Crystal & Space group & experiment & Method & Volume per atom [Å³ per atom] \\
\hline
stibnite Sb2S3 & Pnma & volume = 24.25 Å³/atom (diffraction) & PBEsol & 23.6 \\
C-type lanthanum oxide & - & volume = 18.62 Å³/atom (diffraction) & PBE0 & 18.3 \\
chalcopyrite CdGeP2 & I-42d & volume = 22.15 Å³/atom (diffraction) & rVV10 & 23.4 \\
weissbergite (TlSbS2) & P-1 & volume = 26.66 Å³/atom (diffraction) & RPBE & 39.0 \\
rhombohedral cesium germanium bromide & #160 & - & PBE+D3 & 34.9 \\
Cs3Cu2I5 & Pnma & volume = 42.57 Å³/atom (diffraction) & HSE06 & 45.2 \\
stolzite (lead tungstate) & - & volume = 14.87 Å³/atom (1 K, diffraction) & revPBE & 16.3 \\
scheelite-type europium(II) tungstate & - & - & r²SCAN+rVV10 & 13.9 \\
Ba2HgS5 & Pnma & volume = 27.67 Å³/atom (293 K, diffraction) & r²SCAN+D3 & 27.4 \\
CdCl2-type nickel iodide & #166 & - & vdW-DF2 & 33.2 \\
tetragonal cesium superoxide & - & volume = 24.55 Å³/atom (diffraction) & MACE-MPA-0 (a learned potential that was trained on PBE), at its own relaxed structure and not DFT's & 24.4 \\
orthorhombic germanium disulfide & - & volume = 24.82 Å³/atom (diffraction) & PBEsol & 26.1 \\
TlBiTe2 & R-3m & - & PBE & 36.3 \\
Cu1 Hg1 O6 Se2 & #14 & volume = 14.51 Å³/atom (293 K, diffraction) & SCAN & 14.7 \\
cesium carbonate & #14 & volume = 21.21 Å³/atom (diffraction) & r2SCAN & 21.2 \\
iron orthogermanate & #227 & volume = 10.63 Å³/atom (diffraction) & r2SCAN & 10.6 \\